crystal & symmetry & case & measured & functional & remark & result \\
\hline
RuCo2Al & - & (110) film, about 8 Å thick, with Pt for the outermost Al & - & PBEsol & - & work function 5.26 eV \\
monoclinic Zr2VTe6 & No. 12 & - & - & rVV10 & - & V/N 29.9 Å3/atom \\
orthorhombic Co3Si (1 0 0) & No. 59 & 5.9 Å thick film & - & LDA & - & DOS within ~0.2 eV of EF 1.162 states/eV per atom; electron spin polarization in an energy window around EF -50.76 %; largest atomic spin magnetic moment 1.251 μ_B \\
rhombohedral MgY2HfO6 & No. 146 & - & - & r²SCAN+D3(BJ)-ATM & - & calculated width of the largest electronic gap close to EF 5.389 eV; calculated energy gap between occupied and unoccupied states 5.389 eV \\
MgCu2O3 & Pmmn & Li substituting for Cu, 1 in 16 & - & r2SCAN & - & DOS within ~0.4 eV of EF 0.330 states/eV per atom \\
tetragonal CaRhN (1 1 0) & No. 123 & 5.0 Å thick film & - & r2SCAN & - & work function 3.47 eV \\
wolframite-type magnesium molybdate & No. 13 & substitutional Si impurity at the O site (next to 1 Mg and 2 Mo), sublattice concentration 1/16 & MgMoO4 (C2/m): optical gap 4.97 eV (the energy at which the edge's Urbach tails converge, from 100 to 500 K, by optical absorption, on a single crystal) & HSE06 & - & calculated width of the largest electronic gap close to EF 1.482 eV; calculated energy gap between occupied and unoccupied states 1.482 eV; total magnetization of the cell 0.000 μ_B \\
Al3As2Sb & P1 & Sn substituting for Al (site 4 of 6), 1 in 12 & - & r2SCAN & - & substitution energy E_sub 1.63 eV \\
trigonal RbCdIrCl6 & No. 149 & - & - & PBEsol & - & compression modulus 18 GPa \\
orthorhombic Pt6NiZn2 (0 0 1) & No. 69 & 11.7 Å thick film & - & HSE06 & - & work function 5.26 eV \\
monoclinic Pb3SSe2 & No. 11 & neutral vacant Se site (site 2 of 2), vs. pure elements, 24 atoms/cell & - & SevenNet-l3i5 (machine-learned potential) & - & defect formation enthalpy ΔHf 1.95 eV \\
orthorhombic ZrIrP (1 0 0) & No. 62 & 9.7 Å thick film & - & GAM & doubtful: it includes the strain energy of another functional's geometry & surface energy per unit area 2.55 J/m² \\
orthorhombic CaV2B6 & No. 71 & - & - & HSE06 & - & formation enthalpy -0.61 eV per atom \\
Sc4RuAg & P4/mmm & Os substituting for Ru, 1 in 4 & - & HSE06 & - & DOS within ~0.4 eV of EF 0.578 states/eV per atom \\
trigonal Zn3S2Se (11-20) & No. 156 & 5.8 Å thick film & - & HSE06@PBE & - & E_vac − E_CBM 3.29 eV \\
tetragonal Rb2ZrCl4Br2 & No. 87 & - & Rb2ZrCl4Br2 (alloy, Fm-3m): optical gap 3.78 eV (optical band gap) & HSE06 & - & calculated minimum direct band gap 4.592 eV \\
trigonal VW4CrN6 & No. 156 & substitutional Cu impurity at the Cr site, sublattice concentration 1/4 & - & PBEsol & - & a 2.813 Å; lattice parameter c 16.68 Å; average nearest-neighbor distance at the 6-coordinate dopant site 2.157 Å; ΔV_atom/V_atom 0.705 % \\
orthorhombic La2Cu3Ge & No. 69 & neutral Ge antisite on the Cu site (site 2 of 2), vs. pure elements, 36 atoms/cell & - & rev-vdW-DF2 & doubtful: it includes the strain energy of another functional's geometry & defect formation enthalpy ΔHf -1.00 eV \\
orthorhombic tungsten hemicarbide & No. 60 & substitutional Cr impurity at the W site, sublattice concentration 1/16 & - & r²SCAN+rVV10 & - & substitution energy E_sub 0.25 eV \\
PuAl3 & Pm-3m & neutral Pu-on-Al antisite, 32-atom cell & - & PBEsol & not the ground state & mean outward displacement of first-shell atoms from the defect site 0.044 Å; largest displacement of a host atom 0.113 Å \\
Zr3Nb3C2N4 & P4mm & Ta substituting for Nb (site 1 of 3), 1 in 12 & - & HSEsol & - & DOS within ~0.4 eV of EF 0.288 states/eV per atom \\
orthorhombic zirconium(IV) oxide & No. 29 & substitutional Re impurity at the Zr site, sublattice concentration 1/8 & - & vdW-DF-cx & - & calculated energy gap between occupied and unoccupied states 0.794 eV \\
MoGaO3 & C2/c & (010) surface, 9.1 Å film & - & PBEsol & not the ground state; doubtful: the cell's symmetry or starting geometry may have kept it from a lower structure & magnetic moment 0.20 μ_B/atom \\
rhombohedral Ga3Al2P2Sb3 & No. 160 & neutral Sb antisite on the Ga site (next to 1 P and 3 Sb), vs. pure elements, 30 atoms/cell & - & MS1 & doubtful: it includes the strain energy of another functional's geometry & defect formation enthalpy ΔHf 2.32 eV \\
SrO4Cl2 & - & neutral Sr vacancy in a sheet, 28-atom cell & - & r2SCAN & - & work function 4.77 eV \\
rhombohedral Sc4PdCu2Ga & No. 166 & neutral vacant Cu site, vs. pure elements, 32 atoms/cell & - & HSE06 & doubtful: it includes the strain energy of another functional's geometry & defect formation enthalpy ΔHf 1.04 eV \\
triclinic TaIrRhCo & No. 2 & - & - & HSE06 & - & calculated bandgap energy 0.00 eV \\
shcherbinaite (divanadium pentoxide) & - & (1 0 0) surface, 8.8 Å thick film & - & r2SCAN & - & surface energy per unit area 0.76 J/m² \\
tetragonal ScTi2Fe3 & No. 123 & substitutional vanadium impurity at the Ti site, sublattice concentration 1/8 & - & r²SCAN+rVV10 & - & substitution energy E_sub 0.14 eV \\
monoclinic CuCo2Ge2 & No. 13 & substitutional Ni impurity at the Co site (11-fold site), sublattice concentration 1/12 & - & r2SCAN & - & a 3.832 Å; b 6.626 Å; lattice parameter c 4.966 Å; average nearest-neighbor distance at the 11-coordinate dopant site 2.491 Å; ΔV_atom/V_atom 0.204 % \\
Heusler CrRu2Sn & - & - & a = 6.195 Å (powder XRD) & PBEsol & not the ground state & a 6.153 Å; volumetric mass density 10.63 g cm⁻³; mean nearest-neighbour distance 2.664 Å; mean bond length at the Sn site for 8-fold coordination 2.664 Å \\
monoclinic Ta2W2Se7Te & No. 6 & substitutional Fe impurity at the Ta site (next to 5 Se and 1 Te), sublattice concentration 1/4 & - & HSE06 & - & largest atomic spin magnetic moment 3.196 μ_B \\